Calculated properties

Calculations on olivine magnesium manganese silicate with r2SCAN+U yield a bulk modulus of 129 GPa. Calculations on Cu2CrS4 [P-42m] with r2SCAN+rVV10 yield a bulk modulus of 33 GPa. As measured, ZnP2 (P43212) has a bulk modulus of 62.91 GPa (listed as experimental). Calculations on tetragonal zinc diphosphide with r²SCAN yield a bulk modulus of 77 GPa. Calculations on CaMnRuGe2 [I-4m2] with r²SCAN yield a bulk modulus of 96 GPa. With r2SCAN+U, we obtain for Zn2MnTa2O8 [C2/c] a bulk modulus of 146 GPa. Calculations on SrCaAl2Si2N6 [P1] with r²SCAN yield a bulk modulus of 175 GPa. Calculations on Au5Al4 [Immm] with r²SCAN yield a bulk modulus of 127 GPa. Calculations on RbCaSb [P4/nmm] with r²SCAN yield a bulk modulus of 19 GPa.